Computed values

Task: estimate the GW (G0W0@PBEsol) result for NiSi3P4 (I-42m) (at 6 GPa).
Answer: calculated band-gap energy 0.52 eV

Q: What does SCAN give for ilmenite NaBiO3 (R-3) (at 1.5 GPa)?
A: The calculated band-gap energy is 1.40 eV.
As measured, NaBiO3 (R-3) at ambient pressure has a band gap of 2.53 eV.

Q: What does LDA give for ordered Sn0.5Ge0.5C7 (#115)?
A: The calculated band-gap energy is 2.08 eV.

Task: estimate the TPSS result for Ni1 O3 Sc1 (#99) (at 3 gigapascals).
Answer: calculated band-gap energy 0.00 eV

Task: estimate the r²SCAN result for ordered In0.5Ga0.5As (#156) (+1.6% (0001) biaxial strain, out-of-plane dimension fixed) (remark: doubtful: the gap is so narrow that the bands may be crossed or inverted).
Answer: calculated band-gap energy 0.05 eV
When In0.5Ga0.5As (alloy) is measured, the band gap is 0.8 eV (polycrystal, 100 K, direct, n = 5e16 to 2.5e18 cm-3, photoconductivity).

Q: What does GW (G0W0@PBEsol) give for orthorhombic BaTiO3 ((100) plane strained biaxially by +1.2%)?
A: The calculated band-gap energy is 4.26 eV.
Measurements on BaTiO3 (P4mm) find a band gap of 3.3 eV (n-type).

Task: estimate the PBE+D3(BJ) result for Mo3 S7 Se1 W1 (#156) (+2% (0001) biaxial strain, out-of-plane dimension fixed).
Answer: calculated band-gap energy 0.24 eV

Q: What does HSE06 give for Li1 Sb1 Se2 (#8) (remark: doubtful: the step to a band edge, which was taken from another method's bands, may not hold here)?
A: The calculated band-gap energy is 0.42 eV.

Task: estimate the PBEsol result for quartz-type BPO4.
Answer: calculated band-gap energy 7.06 eV

Task: estimate the r²SCAN result for Ag (uniaxially strained by +2% along [001]).
Answer: calculated band-gap energy 0.00 eV
Measurements on unstrained Ag (Fm-3m) find a band gap of 0 eV (a metal, no gap).

Q: What does GW (G0W0@PBE) give for Sr2GaSbO6 (Fm-3m)?
A: The calculated band-gap energy is 2.70 eV.
Measurements on Sr2GaSbO6 (B-site ordered tetragonal double perovskite, I4/m) find a band gap of 3.83 eV (powder, 300 K, diffuse reflectance).

Q: What does HSE06@PBE give for Ga6 In2 S3 Se5 (#156)?
A: The calculated band-gap energy is 1.46 eV.

Task: estimate the PBE result for Cd1 Cu5 (#191).
Answer: calculated band-gap energy 0.00 eV

Q: What does HSE06 give for In1 O4 V1 (#88) (in the YVO4 lattice)?
A: The calculated band-gap energy is 3.04 eV.

Task: estimate the HSE06@PBE result for GeSi5 (P3m1) (-1% uniaxial strain along [0001]).
Answer: calculated band-gap energy 1.04 eV

Task: estimate the PBE result for CoPdNi2 (C2/m).
Answer: calculated band-gap energy 0.00 eV

Task: estimate the PBE result for Br3 Hg1 K1 (#167) (remark: doubtful).
Answer: calculated band-gap energy 0.31 eV

Q: What does r²SCAN give for Ca3Hf3Cd2C2 (P-4m2) (-1.5% biaxial strain in the (001) plane)?
A: The calculated band-gap energy is 0.00 eV.

Task: estimate the HSE06@PBE result for Li16 N8 O1 Ta2 (#148) ((0001) plane strained biaxially by +1.5%).
Answer: calculated band-gap energy 4.44 eV

Q: What does PBEsol give for Ca2 Co1 Mn1 O6 (#123)?
A: The calculated band-gap energy is 0.00 eV.

Task: estimate the PBEsol+U result for O2 Se1 Te1 (#123).
Answer: calculated band-gap energy 0.00 eV

Q: What does LDA give for RbNaGeAs2 (Ima2) (on the lattice of KNaGeAs2)?
A: The calculated band-gap energy is 0.57 eV.

Task: estimate the PBE result for In1 Tl5 Y2 (#139).
Answer: calculated band-gap energy 0.00 eV

Q: What does r2SCAN+rVV10 give for Pd1 Zn3 (#187)?
A: The calculated band-gap energy is 0.00 eV.